Simulation summary

Calculations on PtW3S2Se6 (space group P3m1, No. 156) with PBE+D3(BJ) yield a V/N of 19.4 Å³/atom.
With CHGNet 0.3.0 (machine-learned potential), we obtain for Zn2Mg5O7 (space group R-3m, No. 166) a V/N of 9.8 Å³/atom.
Calculations on W with DFT (LDA) yield a V/N of 15.4 Å³/atom. As measured, W (Im-3m) has a volume of 15.85 Å³/atom (298 K, diffraction).
With DFT (LDA), we obtain for hexagonal GeSb2Te4 (space group R-3m) a ΔEf of -0.12 eV per atom. When GeSb2Te4 (R-3m) is measured, the formation enthalpy is -79.14 kJ/mol (layered tetradymite-like, 298 K, silver-saturated, extrapolated from 455-505 K, EMF of galvanic cells).
With DFT (r2SCAN), we obtain for Hf7NbSi8 (space group Pmmm, No. 47) a ΔEf of -0.43 eV per atom.
Calculations on W2Ni (space group Fm-3m, No. 225) with SevenNet-0 (machine-learned potential) yield a softest optical mode frequency at q = 0 (negative if unstable) of 81.63 cm⁻¹.
With HSEsol, we obtain for Ge a calculated direct gap Eg,dir of 0.276 eV.
With HSEsol, we obtain for Y3ScO6 (space group P3m1) (on the lattice of La3ScO6) a calculated direct gap Eg,dir of 5.185 eV.
With DFT-PBE, we obtain for Sn5C3 (space group Pmm2, No. 25) a ΔEf of 0.85 eV per atom.
Calculations on Ta2ScLaO8 (space group Cm, No. 8) (+2% uniaxial strain along [100]) with DFT-PBEsol yield an a of 15.26 Å, a lattice parameter b of 3.883 Å, a cell parameter along the c axis of 5.467 Å, a calculated density of 6.923 g cm⁻³, a mean NN distance of 1.984 Å and a minimum first-shell coordination distance d_min of Ta of 1.836 Å.
With MACE-MPA-0 (machine-learned potential), we obtain for Ba3P (space group P63/mcm, No. 193) a V/N of 55.9 Å³/atom.
With DFT (LDA), we obtain for ordered Zr0.5Ti0.5Ge (space group R-3m, No. 166) a V/N of 17.8 Å³/atom.
Calculations on SnGe3Te4 (space group R-3m) (+0.8% biaxial strain in the (10-10) plane) with DFT-PBE yield an energy relative to the unstrained structure of 1.080 meV atom⁻¹ and a mean biaxial stress (tension positive) of 0.737 GPa.
Calculations on ZrSSe (space group C2/m) (on the lattice of SnSSe) with PET-MAD-S 1.6+D3(BJ) (machine-learned potential) (remark: without LO-TO splitting) yield an ω_max(Γ) of 307 cm⁻¹.
With DFT-PBE, we obtain for MgGeO2 (space group P3m1, No. 156) a calculated density of 3.449 g cm⁻³, a mean NN distance of 2.014 Å, an a of 3.333 Å, a cell parameter along the c axis of 12.91 Å and an average distance from the Ge site to its 4 nearest neighbors of 2.379 Å.
Calculations on Sn2Cu3Fe3 (space group P-6m2, No. 187) with DFT (r2SCAN) yield a DOS at the Fermi level of 0.423 states/eV per atom, a spin polarization near EF of -23.42 % and a maximum site-projected spin moment of 2.762 μ_B.
Calculations on calomel (HgCl) (-1% biaxial strain in the (100) plane) with DFT (LDA) yield a V/N of 25.0 Å³/atom. Experiment gives unstrained HgCl (I4/mmm) a volume of 27.35 Å³/atom (diffraction).
Calculations on InGaSeTe2 (space group R3m) with rVV10 yield a V/N of 28.5 Å³/atom.
With DFT-PBEsol, we obtain for ordered Sn0.0625Ge0.1875Si0.75 (space group Cm, No. 8) (+2.4% biaxial strain in the (100) plane, other dimensions held) (remark: doubtful) an energy relative to the unstrained structure of 14.69 meV atom⁻¹.
With GFN1-xTB (tight binding), we obtain for In6SbAs2P3 (space group P31m, No. 157) (+2% biaxial strain in the (0001) plane, other dimensions held) an energy relative to the unstrained structure of 8.809 meV atom⁻¹ and a mean biaxial stress (tension positive) of 2.386 GPa.
Calculations on CuInW2O8 (space group P2) with PET-OMAD-S+D3(BJ) (machine-learned potential) (remark: without LO-TO splitting) yield an ω_max(Γ) of 851 cm⁻¹.
With TPSS, we obtain for ZrNF (space group P-43m, No. 215) (remark: doubtful: it includes the strain energy of another functional's geometry) a configurational energy (F-43m ordering taken as zero) of -111.4 meV atom⁻¹.
With MACE-MPA-0 (machine-learned potential), we obtain for In3Ni2 (space group P-3m1, No. 164) (+0.5% biaxial strain in the (11-20) plane) an energy relative to the unstrained structure of 0.462 meV atom⁻¹ and a mean biaxial stress (tension positive) of 0.803 GPa.
Calculations on β-quartz GeO2 (space group P6222) with DFT (r2SCAN) (remark: doubtful: it includes the strain energy of another functional's geometry) yield a ΔEf of -1.64 eV per atom. Experimentally, GeO2 (phase not stated) has a formation enthalpy of -551 kJ/mol (298 K).